r²SCAN gives Sc4Ni2GaGe4 (space group C2/m) an atomic volume of 16.7 A^3/atom.
r²SCAN gives the Fe-Pt-Cu compound FePt3Cu2 (space group Cmmm, No. 65) an atomic volume of 13.6 A^3/atom.
r2SCAN+rVV10 predicts that Ag2 Br2 Cl2 Pd1 (space group Cmce, No. 64) has an atomic volume of 24.5 A^3/atom.
r²SCAN gives Mg8Ag2Au (space group C2/m) an atomic volume of 20.0 A^3/atom.
r²SCAN gives the Ba-Mn-Pt-Ga compound Ba2MnPt4Ga3 (space group P-4m2, No. 115) an atomic volume of 21.1 A^3/atom.
r²SCAN gives calcium zinc silicide (Ca4Zn3Si) (space group Pmm2, No. 25) an atomic volume of 25.8 A^3/atom.
r2SCAN+rVV10 predicts that Gd1 K3 P2 S8 (space group P21, No. 4) has an atomic volume of 25.1 A^3/atom.
r²SCAN gives the La-Cu-In compound La2Cu3In5 (space group Ibam, No. 72) an atomic volume of 22.7 A^3/atom.
r²SCAN gives HoCu2In (space group Fm-3m) an atomic volume of 17.6 A^3/atom. Experiment gives it a volume of 17.77 Å³/atom (diffraction).
r2SCAN+rVV10 gives BaPd3Bi (space group Imma) an atomic volume of 24.5 A^3/atom.
r²SCAN gives La2Cu3ZnGa4 (space group P-4m2) an atomic volume of 18.6 A^3/atom.
r2SCAN+rVV10 predicts that As1 Cl1 F6 Pd1 (space group P1, No. 1) has an atomic volume of 13.9 A^3/atom.
r²SCAN predicts that BaPt2CuZn4 (space group R-3m) has an atomic volume of 18.5 A^3/atom.
r2SCAN+rVV10 predicts that C15H17AgN2O2S (space group P-1, No. 2) has an atomic volume of 9.6 A^3/atom.
r²SCAN gives strontium palladium copper silicide (SrPdCu2Si) (space group Imm2, No. 44) an atomic volume of 18.0 A^3/atom.
r²SCAN predicts that the Cu-Ag-Zn compound CuAg2Zn6 (space group Cmmm, No. 65) has an atomic volume of 15.0 A^3/atom.
r²SCAN gives La3Zn9Ga2 (space group Immm) an atomic volume of 19.6 A^3/atom.
r²SCAN gives Cr2CoRh (space group Pmmm) an atomic volume of 12.9 A^3/atom.
r2SCAN+rVV10 predicts that K4AgPu3S8 (space group C2/m) has an atomic volume of 25.7 A^3/atom.
r2SCAN+rVV10 gives C10H20Cl2N4Pd (space group P21/c, No. 14) an atomic volume of 9.1 A^3/atom.
r²SCAN predicts that nickel copper arsenide (NiCuAs6) (space group C2/m, No. 12) has an atomic volume of 18.9 A^3/atom.
r²SCAN predicts that strontium hafnium zirconium phosphide (Sr2HfZrP4) (space group P2/m, No. 10) has an atomic volume of 22.9 A^3/atom.
r²SCAN predicts that CrPd6Al (space group Cmmm) has an atomic volume of 14.7 A^3/atom.
r²SCAN predicts that the Ti-Ni-Pd compound TiNi6Pd (space group P4/mmm, No. 123) has an atomic volume of 11.6 A^3/atom.
r²SCAN predicts that tin tantalum niobium selenide (Sn2TaNbSe4) (space group P-6m2, No. 187) has an atomic volume of 23.7 A^3/atom.
r2SCAN+rVV10 predicts that sodium dysprosium scandium telluride (Na4DySc3Te8) (space group R-3m, No. 166) has an atomic volume of 29.1 A^3/atom.
r²SCAN predicts that the La-Mg-Au-Zn compound LaMgAuZn2 (space group Imm2, No. 44) has an atomic volume of 21.3 A^3/atom.
r2SCAN+rVV10 predicts that sodium uranium hafnium telluride (Na2U2HfTe6) (space group C2/m, No. 12) has an atomic volume of 33.2 A^3/atom.
r2SCAN+rVV10 predicts that La4SnBi2Se (space group P2/m) has an atomic volume of 34.2 A^3/atom.
r²SCAN gives the Zr-Rh-Sn compound Zr4Rh7Sn6 (space group Im-3m, No. 229) an atomic volume of 18.3 A^3/atom.
r²SCAN gives the Nb-Fe-Ni compound Nb6FeNi (space group I4/mmm, No. 139) an atomic volume of 16.4 A^3/atom.
r²SCAN predicts that Mn3Pd6Zn (space group P-1) has an atomic volume of 14.7 A^3/atom.